crystal; space group; system; functional; remark; formation energy [eV/atom]; expt.
orthorhombic Cr2B3; Cmcm; -; RPA@r2SCAN; doubtful: it includes the strain energy of another functional's geometry; -0.4; -
orthorhombic AuCuAgS2; Pmmn; superlattice with 2/2 periodicity; PET-OMat-S (machine-learned potential); -; -0.1; -
tetragonal CsRbMg2Sb2; P4mm; -; r2SCAN+rVV10; -; -0.7; -
B2 rhodium aluminide; -; -; HSE06 hybrid DFT; doubtful: it includes the strain energy of another functional's geometry; -1.4; formation enthalpy -212.7 kJ/mol, or -1.102 eV/atom (powder, direct synthesis calorimetry)
orthorhombic Mn4BC; Pbcm; superlattice with 2/2 periodicity; r2SCAN meta-GGA; doubtful: it includes the strain energy of another functional's geometry; 0.2; -
cubic Ta3Te; Pm-3n; -; DFT (PBEsol); -; 0.0; -
monoclinic TiIrRh; P2/m; superlattice with 1/1 periodicity; vdW-DF2; doubtful: it includes the strain energy of another functional's geometry; -0.6; -
D03 Fe3Ga; -; -; AM05; doubtful: it includes the strain energy of another functional's geometry; -0.1; -
triclinic Cr2Ir2CoNi; P-1; superlattice with 2/2 periodicity; DFT (PBEsol); -; -0.2; -
C11b molybdenum digermanide; -; -; r2SCAN meta-GGA; -; -0.1; -
orthorhombic TiCu5; Cmmm; -; MACE-MPA-0 (machine-learned potential); -; 0.0; -
orthorhombic CsKNbVN4; Pmm2; superlattice with 2/2 periodicity; SevenNet-0 (machine-learned potential); -; -0.8; -
orthorhombic Sc4Ag2MgCu; Amm2; superlattice with 1/1 periodicity; DFT (PBEsol); -; -0.2; -
orthorhombic AlInSe2; Pmmm; superlattice with 3/3 periodicity; DFT (PBEsol); -; -0.5; -
α-MnSe; Fm-3m; -; RPA@PBEsol; "not the ground state; doubtful: it includes the strain energy of another functional's geometry"; -0.7; formation enthalpy -172 kJ/mol
CdHgS2; R3m; -; PET-OMat-S (machine-learned potential); -; -0.4; -